Formula; Symmetry; System; Method; Remark; Result; measured
Ti6NiAl; Pm-3; -1% (001) biaxial strain; PBEsol; -; "density of states within about 0.2 eV of the Fermi level 1.341 states/eV per atom; energy relative to the unstrained cell 2.057 meV/atom; mean in-plane stress, positive in tension -2.298 GPa"; -
NbSn4; I-42m; -; optPBE-vdW; -; calculated band gap 0.00 eV; -
PtCu3; Pm-3m; -3% uniaxial strain along [110]; rVV10; doubtful; mean Fermi velocity 5.192 10⁵ m/s; -
Ba3Sn2O7; Cmmm; -2.4% biaxial strain in the (100) plane; r2SCAN; -; volume 15.2 Å³ per atom; -
CuFeCl3Br; P1; -; HSE06; -; calculated band gap 2.21 eV; -
Ti2SnSi3C6; P1; -; PBEsol; -; formation energy 0.42 eV per atom; -
Na2Pt3O4; Immm; -; MACE-MPA-0 (machine-learned potential); -; lowest optical phonon at the zone centre (negative if imaginary) 57.71 cm⁻¹; -
PbAl2S4; I422; -; rSCAN; doubtful: it includes the strain energy of another functional's geometry; formation energy -1.13 eV per atom; -
VMnAl2; P4/mmm; +1.5% biaxial strain in the (001) plane; r2SCAN; doubtful; volume 14.2 Å³ per atom; -
Zr5As4; P63/mcm; at the lattice parameters of Zr5Sb4; r2SCAN; -; "mean distance to the nearest neighbour 2.891 Å; mean distance from the As site to its first shell of neighbours 3.039 Å"; -
Ni5Al3; P3m1; in the ferromagnetic phase; HSE06; -; calculated band gap 0.00 eV; -
C7H3F2N; P21/m; -; r2SCAN+rVV10+SOC; -; volume 11.1 Å³ per atom; volume = 11.80 Å³/atom (172 K, diffraction)